Simulation summary

| Compound | Space group | System | Theory | Remark | Result | expt. |
|---|---|---|---|---|---|---|
| Y2ZrIn2 | Immm, no. 71 | - | DFT-LDA | - | density of states within about 0.2 eV of the Fermi energy 1.120 states/eV per atom | - |
| HfZrS3Te | Cm, no. 8 | - | HSE06+D3(BJ) | - | bulk modulus K 40 GPa | - |
| BaAl4Ge2Si | P4/mmm, no. 123 | - | r2SCAN meta-GGA | - | density of states within about 0.2 eV of the Fermi energy 0.350 states/eV per atom | - |
| TiMoGe2Si2 | Amm2, no. 38 | -2% uniaxial strain parallel to [001] | r2SCAN meta-GGA | - | lowest optical-branch frequency at the BZ center (negative for an imaginary mode) 137.0 1/cm | - |
| Y2ZnAl | P4/mmm, no. 123 | - | WC | - | density of states within about 0.2 eV of the Fermi energy 0.621 states/eV per atom; mean carrier speed at the Fermi energy 3.386 10⁵ m/s | - |
| TiTaHfRu3 | P3m1, no. 156 | constrained to the TiTaNbRu3 lattice | DFT (PBEsol) | - | ρ_0λ along c 11.80 10⁻¹⁶ Ω m² | - |
| ScAgSn | P-6m2, no. 187 | - | DFT (PBEsol) | doubtful | ρ_ph(300 K) in the ab plane 41.85 μΩ·cm; phonon-induced electrical resistivity in the c direction at 300 K 38.55 μΩ·cm; total EPC strength λ 0.544; electron mean free path (EMFP) at 300 K 4.660 nm | - |
| TaNb2Ag6In3 | Cmmm | - | r2SCAN meta-GGA | - | density 10.15 g/cc; average distance from each atom to its closest neighbor 2.920 Å; lattice parameter along the a axis 4.158 Å; lattice constant b 12.33 Å; lattice constant c 8.672 Å; ⟨d⟩ from the Ag site to its 12 NNs 2.971 Å | - |
| Ca2MnO3 | Immm, no. 71 | - | PBEsol+DMFT | - | largest long-lived d-shell local moment in the paramagnetic state 4.863 μB; maximum instantaneous local moment of a d shell 4.877 μB | - |
| magnesium boron nitride | P6_3/m, no. 176 | - | DD-RSH-CAM | - | calculated band gap E_g 3.8 eV | - |
| MgHg2Se2Te | Cm | - | PET-OMat-S (machine-learned potential) | - | cell volume per atom 31 Å3/atom | - |
| MgSiSb2 | I-42d, no. 122 | - | DFT-LDA | - | cell volume per atom 29 Å3/atom | - |
| LuAl2Si2 | P-3m1, no. 164 | -1.6% equibiaxial strain in (0001) | r2SCAN+SOC | - | calculated band gap E_g 0.0 eV | - |
| HgZnPb2Bi4 | I-4 | - | PBEsol+D3(BJ) | doubtful: it includes the strain energy of another functional's geometry | enthalpy of formation 0.3 eV atom⁻¹ | - |
| γ′-trinickel aluminide | Pm-3m, no. 221 | -0.8% equibiaxial strain in (001) | r2SCAN meta-GGA | - | density of states within about 0.2 eV of the Fermi energy 0.556 states/eV per atom; mean carrier speed at the Fermi energy 3.161 10⁵ m/s; spin polarization ratio near the Fermi energy -62.55 %; maximum local spin moment 0.348 μB; energy difference ΔE with respect to the unstrained lattice 1.114 meV atom⁻¹; mean in-plane stress σ_∥ (positive = tensile) -2.058 GPa | unstrained Ni3Al (cubic Cu3Au type (L1_2), Pm-3m): ordered moment 0.075 μB (for Ni, magnetisation) |
| Ta5W | P-3m1, no. 164 | pressurized to 4 GPa | EAM (force field) | - | lowest optical-branch frequency at the BZ center (negative for an imaginary mode) 94.95 1/cm | - |